First-principles data

We ran PBE on cooperite (PtS) (-3% (001) biaxial strain) and found that its theoretical bandgap is 0.3 eV. In experiments on unstrained PtS (tetragonal, B17, P42/mmc), the optical gap is 0.8 eV (polycrystal).
When rock-salt ZrN (at p = 16 GPa) is calculated with PBEsol, the theoretical bandgap is 0.0 eV. Measurements on ZrN (NaCl type, Fm-3m) at ambient pressure find a band gap of 0 eV (a metal, no gap).
We ran LDA on hcp Ru in P63/mmc (at 4.5 GPa) and found that its C13 is 228.1 GPa, its C33 is 769.0 GPa, its C44 is 219.7 GPa, its Poisson's ratio from the Hill-averaged bulk and shear moduli is 0.257, its longitudinal sound velocity vl (polycrystalline) is 7.338 km s⁻¹ and its polycrystalline transverse sound velocity is 4.198 km s⁻¹. When Ru (P63/mmc) at ambient pressure is measured, the longitudinal speed of sound is 6.75 km/s (single crystal). When Ru (hcp, P63/mmc) at ambient pressure is measured, the C13 is 168.2 GPa (single crystal, 298 K, adiabatic), the C44 is 180.6 GPa, the Poisson's ratio is 0.251 and the transverse speed of sound is 3740 m/s. When Ru (hexagonal, P63/mmc) at ambient pressure is measured, the C33 is 624 GPa (single crystal, 298 K).
We ran PBEsol on CaCd2P2 in C2/m and found that its cell volume per atom is 22 Å^3/atom. Experiment gives CaCd2P2 (P-3m1) a volume of 22.28 Å³/atom (diffraction).
When B2NP in Amm2, #38 (-4.5% uniaxial deformation along [100]) is calculated with GFN1-xTB (tight binding), the energy relative to the unstrained structure is 31.57 meV atom⁻¹ and the tension-positive uniaxial stress is -21.86 GPa.
When CaMg2Sb2 in P-3m1, #164 (-0.5% (0001) biaxial strain) is calculated with mBJ, the CBM effective mass is 0.35 mₑ.
When TiPdSi in F-43m (on the lattice of HfPdSi) is calculated with HSE03, the theoretical direct gap Eg,dir is 1.743 eV.
We ran PBEsol on A15 Mo3Ga and found that its bulk elastic modulus is 249 GPa.
When MgCu2-type ZrW2 is calculated with WC, the ΔHf is -0.1 eV atom⁻¹.
When InSn3 in I4/mmm, #139 is calculated with PBE (remark: doubtful: the k-mesh, or the interpolation on it, may be too coarse), the D(E) averaged from about 0.4 eV below to about 0.4 eV above EF is 0.479 states/eV per atom.
When ordered Ga0.5Al0.5N in R3m, #160 (+1% uniaxial deformation along [1-100]) is calculated with HSE06@PBE, the theoretical bandgap is 3.9 eV.
We ran PBEsol on TaWC in P3m1 and found that its mass density is 16.14 g cm⁻³, its mean NN distance is 2.133 angstrom, its lattice constant a is 3.073 angstrom, its unit cell dimension c is 4.741 angstrom and its average nearest-neighbor distance at the 3-coordinate W site is 2.118 angstrom.